First-principles data

| Compound | Space group | System | Theory | Remark | Work function [eV] | experiment |
|---|---|---|---|---|---|---|
| rock-salt lutetium monobismuthide (001) | Fm-3m | 9.2-Å-thick slab | r2SCAN | - | 3.7 | - |
| trigonal Ti2NbN3 (10-10) | P-3m1 | 10.4-Å-thick slab | LDA | - | 3.8 | - |
| zinc-blende TlBi (110) | - | 19.4-Å-thick slab | PBEsol+D3 | - | 4.1 | - |
| sudburyite (palladium monoantimonide) | P6_3/mmc | (11-20) surface, 4.1-Å-thick slab | optB88-vdW | - | 4.2 | - |
| hexagonal titanium(II) oxide (11-20) | P-6m2 | 8.4-Å-thick slab | LDA | - | 3.5 | TiO (phase not stated): work function = 4.7 eV (photoemission spectroscopy) |
| orthorhombic VCoSi (010) | Pnma | 7.0-Å-thick slab | LDA | - | 5.0 | - |
| trigonal RhCo2 (11-20) | P-3m1 | 6.5-Å-thick slab | PBE | - | 4.4 | - |
| ZrTaSnSe6 | - | sheet | r2SCAN | - | 5.5 | - |
| orthorhombic titanium monosilicide (010) | Cmmm | 16.8-Å-thick slab | PBEsol | - | 3.4 | - |
| HfMoN2 | P-6m2 | (11-20) surface, 7.2 Å film | PBEsol | - | 3.2 | - |
| orthorhombic Ca2PtZn (010) | Amm2 | 6.3-Å-thick slab | BLYP | - | 2.0 | - |
| Ni3GeSi2 | Pmmn | (001) surface, 4.8 Å film | PBE | - | 4.4 | - |
| hexagonal TiNbN2 (11-20) | P-6m2 | 4.4-Å-thick slab | r2SCAN | - | 3.8 | - |
| orthorhombic NbPS (001) | Immm | 6.0-Å-thick slab | PBE | - | 5.1 | - |
| orthorhombic MgPb (001) | Pmma | 10.7-Å-thick slab | PBEsol | - | 3.8 | - |
| tetragonal Ti2MnCo (110) | P4/mmm | 4.2-Å-thick slab | PBE | doubtful | 4.0 | - |
| CuZr2 | I4/mmm | (001) surface, 11.0 Å film | PBEsol | - | 4.0 | - |
| tetragonal Fe2AsI | P4mm | 2D sheet, 4L | PBE+D3(BJ) | doubtful | 5.1 | - |
| tetragonal dinickel boride (101) | I4/mcm | 6.5-Å-thick slab | LDA | - | 4.9 | - |
| MoReSe4 | Cm | sheet, 1 layer | PBE+D3(BJ) | - | 4.3 | - |
| orthorhombic TaNb (010) | Cmmm | 13.9-Å-thick slab | PBEsol | - | 4.7 | - |
| trigonal Ti3CN2 (10-10) | P-3m1 | 10.4-Å-thick slab | LDA | - | 4.1 | - |
| tetragonal Mo2Ga5 (100) | P4/mbm | 9.1-Å-thick slab | PBEsol | - | 4.5 | - |
| orthorhombic NiGe | Pnma | (100) surface, 7.9 Å film | LDA | - | 4.9 | - |
| hexagonal carborundum (10-10) | P6_3/mmc | 7.4-Å-thick slab | PBEsol | - | 6.1 | SiC (phase not stated): work function = 3.5 eV (effective Richardson value, thermionic emission) |
| monoclinic GeSn2N4 (010) | P2_1/m | 5.0-Å-thick slab | PBEsol | - | 5.7 | - |
| wolfram (111) | - | 6.4-Å-thick slab | r2SCAN | - | 4.1 | work function = 4.49 eV (bcc, (111) face, mean of 11 values, field emission) |
| HfSi | P63/mmc | (11-20) surface, 5.6 Å film | PBEsol | - | 4.2 | - |
| hexagonal HfZr3 (11-20) | P-6m2 | 6.4-Å-thick slab | RPBE | - | 3.1 | - |
| orthorhombic FePtNi2 (110) | Imma | 4.2-Å-thick slab | BLYP | - | 4.7 | - |
| hexagonal HfZrN2 (11-20) | P-6m2 | 4.8-Å-thick slab | PBE | - | 3.7 | - |
| monoclinic molybdenum(IV) selenide | P2_1/m | 2D sheet, layer number N = 1 | r2SCAN+D3(BJ) | - | 5.3 | MoSe2 (hexagonal monolayer, P63/mmc): work function = 4.35 eV (monolayer, film, 300 K, UPS) |